Q: What does LAK give for TiSn [P63/mmc]?
A: The density of states within about 0.2 eV of the Fermi level is 0.490 states/eV per atom and the mean Fermi velocity is 3.340 10⁵ m/s.

Task: estimate the rev-vdW-DF2 result for B2 ScZn [Pm-3m].
Answer: density of states within about 0.2 eV of the Fermi level 0.992 states/eV per atom, mean Fermi velocity 3.275 10⁵ m/s, shear modulus (Hill average) 43.81 GPa, Young's modulus (Hill average) 110.5 GPa, elastic constant C11 108.1 GPa and elastic constant C12 61.51 GPa

Q: What does r²SCAN give for EuAg₂Zn₂ [I4/mmm, tetragonal] (using the CaAg₂Zn₂ cell parameters)?
A: The density of states within about 0.2 eV of the Fermi level is 0.722 states/eV per atom, the spin polarisation near the Fermi level is 37.73 % and the largest spin moment on one atom is 6.905 μB.

Task: estimate the optB88-vdW result for triiron nitride (Fe₃N) [P6₃22, hexagonal].
Answer: density of states within about 0.2 eV of the Fermi level 0.939 states/eV per atom, spin polarisation near the Fermi level -32.92 % and largest spin moment on one atom 1.888 μB
Measurements on it find an ordered moment of 2.2 μB (powder, for Fe, 4.2 K, time-of-flight neutron diffraction).

Task: estimate the LDA result for YOs₂P₂ [I4/mmm, tetragonal].
Answer: density of states within about 0.2 eV of the Fermi level 0.330 states/eV per atom

Task: estimate the LDA result for Ti₂Se₃ [R3̄c, rhombohedral] ((0001)-plane biaxial strain: +1%).
Answer: density of states within about 0.2 eV of the Fermi level 0.768 states/eV per atom, energy relative to the unstrained cell 1.512 meV/atom and mean in-plane stress, positive in tension 1.308 GPa

Q: What does SCAN+rVV10 give for CoPdNi4 [P3m1] (+2.4% uniaxial strain along [11-20], other dimensions held)?
A: The density of states within about 0.2 eV of the Fermi level is 0.919 states/eV per atom, the spin polarisation near the Fermi level is -65.63 % and the largest spin moment on one atom is 2.011 μB.

Task: estimate the WC result for RuCo2Ga [Fm-3m] (on the lattice of FeCo2Ga).
Answer: density of states within about 0.2 eV of the Fermi level 0.860 states/eV per atom, mean Fermi velocity 2.717 10⁵ m/s, spin polarisation near the Fermi level -28.73 % and largest spin moment on one atom 1.393 μB

Q: What does AM05 give for SrAuSb [P6̄m2, hexagonal]?
A: The density of states within about 0.2 eV of the Fermi level is 0.278 states/eV per atom, the mean Fermi velocity is 4.281 10⁵ m/s, the shear modulus (Hill average) is 27.77 GPa, the Young's modulus (Hill average) is 71.22 GPa, the elastic constant C11 is 128.2 GPa and the elastic constant C12 is 64.72 GPa.

Q: What does PBEsol give for MgTi₅ [P6̄m2, hexagonal]?
A: The density of states within about 0.2 eV of the Fermi level is 1.024 states/eV per atom.

Q: What does AM05 give for β-NiMn?
A: The density of states within about 0.2 eV of the Fermi level is 0.777 states/eV per atom, the mean Fermi velocity is 3.322 10⁵ m/s, the spin polarisation near the Fermi level is -64.22 % and the largest spin moment on one atom is 3.393 μB.

Task: estimate the MGGAC result for Ba₂Ni₂In [R3̄m, rhombohedral].
Answer: density of states within about 0.2 eV of the Fermi level 0.923 states/eV per atom

Task: estimate the r²SCAN result for LiBaZnF₆ [P312, trigonal] (remark: doubtful: a missing or small moment may come from starting with too little spin, or none).
Answer: density of states within about 0.2 eV of the Fermi level 0.995 states/eV per atom

Task: estimate the LDA result for TaSi₃Ge₄ [R3m, rhombohedral].
Answer: density of states within about 0.2 eV of the Fermi level 0.527 states/eV per atom

Q: What does r2SCAN+rVV10 give for Sc2NbB6 [P6/mmm]?
A: The density of states within about 0.2 eV of the Fermi level is 0.170 states/eV per atom.

Task: estimate the SOGGA result for ruthenium monoboride (RuB) [Immm, orthorhombic].
Answer: density of states within about 0.2 eV of the Fermi level 0.286 states/eV per atom, mean Fermi velocity 6.552 10⁵ m/s and energy relative to the P-6m2 structure 26.14 meV/atom